Mo on the Si site in SiS2 (silicon(IV) sulfide) (P21/c, No. 14) (1 out of 12) was studied in HSE06+D3(BJ), where its theoretical max. energy gap near E_F equals 1.905 eV, its theoretical energy gap between occupied and unoccupied states equals 1.905 eV, its total spin magnetic moment of the cell equals 2 μB and its largest local spin magnetic moment μ_spin equals 1.343 μB. Within HSE06 hybrid DFT, neutral Ga on the P site (site 6 of 6) in ordered Ga0.5Al0.5P0.75As0.25 (P1, No. 1) (32-atom supercell) (remark: doubtful: the moment doesn't fit the electron count, so bands are partly filled on this k-mesh) is found to have a theoretical max. energy gap near E_F of 0.757 eV, a theoretical energy gap between occupied and unoccupied states of 0.000 eV, a total spin magnetic moment of the cell of 1 μB and a largest local spin magnetic moment μ_spin of 0.190 μB. Se on the W site in alpha-tungstia (P4/nmm, No. 129) (1 out of 8) was studied in SCAN+rVV10, where its theoretical max. energy gap near E_F equals 1.667 eV and its theoretical energy gap between occupied and unoccupied states equals 1.667 eV. Experimentally, undoped WO3 (phase not stated) has a band gap of 2.8 eV (indirect, approximate). W on the Al site in chalcopyrite silver aluminum ditelluride (1 out of 8) was studied in evGW@r2SCAN (remark: doubtful), where its theoretical max. energy gap near E_F equals 0.656 eV. When undoped AgAlTe2 (I-42d) is measured, the band gap is 2.27 eV. ordered Ga0.75Al0.25N (R3m, No. 160) was studied in HSE06 hybrid DFT, where its theoretical max. energy gap near E_F equals 3.493 eV and its theoretical energy gap between occupied and unoccupied states equals 3.493 eV. Measurements on Ga0.75Al0.25N (alloy, P63mc) find a band gap of 3.95 eV (film, 106 nm, 300 K, spectroscopic ellipsometry). Within HSE06 hybrid DFT, Cd4Zn3SeTe6 (R3m) is found to have a theoretical max. energy gap near E_F of 1.388 eV and a theoretical energy gap between occupied and unoccupied states of 1.388 eV. Within mBEEF, MoO2Cl2 (dichlorodioxomolybdenum(VI)) (Cc, No. 9) is found to have a theoretical max. energy gap near E_F of 2.349 eV and a theoretical energy gap between occupied and unoccupied states of 2.349 eV. Ru on the Ta site in double perovskite strontium aluminum tantalate (1 out of 4) was studied in HSE06 hybrid DFT (remark: doubtful), where its theoretical max. energy gap near E_F equals 2.884 eV. Within HSE12, a neutral interstitial He atom in ordered CdS0.5Se0.5 (I-42d, No. 122) (40-atom supercell) is found to have a theoretical max. energy gap near E_F of 2.165 eV and a theoretical energy gap between occupied and unoccupied states of 2.165 eV. Within HSE06 hybrid DFT, MgVO3 (Cmcm) is found to have a theoretical max. energy gap near E_F of 4.043 eV, a theoretical energy gap between occupied and unoccupied states of 4.043 eV and a largest local spin magnetic moment μ_spin of 0.784 μB. A neutral O vacancy in K5PdO2I (P4/mmm, No. 123) (36-atom supercell) was studied in PBE0 (remark: doubtful), where its theoretical max. energy gap near E_F equals 1.224 eV and its theoretical energy gap between occupied and unoccupied states equals 1.224 eV. A neutral O vacancy (next to 1 Si) in ordered Sn0.25Ge0.25Si0.5O2 (P-4, No. 81) (24-atom supercell) was studied in r2SCAN+D3(BJ)-ATM, where its theoretical max. energy gap near E_F equals 4.255 eV and its theoretical energy gap between occupied and unoccupied states equals 4.255 eV.